[DFT-LDA] Ti3HfB8 (P6/mmm, no. 191): density of states within about 0.4 eV of the Fermi energy = 0.124 states/eV per atom, mixing energy relative to TiB2 and HfB2 in the P6/mmm structure = 22.45 meV atom⁻¹
[DFT-LDA] TiAl (P-6m2), 3 + 3 superlattice: density of states within about 0.4 eV of the Fermi energy = 0.908 states/eV per atom
[DFT (PBE)] ZrHfN2 (P4/mmm, no. 123): density of states within about 0.4 eV of the Fermi energy = 0.311 states/eV per atom
[DFT (PBEsol)] antiperovskite SnSc3C: density of states within about 0.4 eV of the Fermi energy = 0.457 states/eV per atom, G_VRH = 87.66 GPa, VRH Young's modulus = 207.5 GPa, stiffness matrix element C11 = 242.6 GPa, stiffness matrix element C12 = 42.75 GPa, stiffness matrix element C44 = 80.32 GPa
[RPBE] IrCu3 (Pm-3m, no. 221): density of states within about 0.4 eV of the Fermi energy = 0.711 states/eV per atom
[DFT (PBE)] WRb3 (Fm-3m, no. 225) (remark: doubtful): density of states within about 0.4 eV of the Fermi energy = 3.141 states/eV per atom
[DFT (PBEsol)] cubic titanium dihydride: density of states within about 0.4 eV of the Fermi energy = 0.445 states/eV per atom, maximum phonon frequency at Γ (simulation cell) = 1355 cm-1
[DFT (PBEsol)] 9R metallic lithium (R-3m, no. 166): density of states within about 0.4 eV of the Fermi energy = 0.471 states/eV per atom, unscreened plasma energy averaged over polarisation directions = 6.509 eV, basal-plane Drude plasma energy ħω_p = 6.420 eV, unscreened plasma frequency along c = 6.684 eV, orientation-averaged ρλ product = 9.599 10⁻¹⁶ Ω m², basal-plane ρλ = 9.734 10⁻¹⁶ Ω m² [measured: Li (Im-3m): plasma energy 6.4 eV (by fitting optical data)]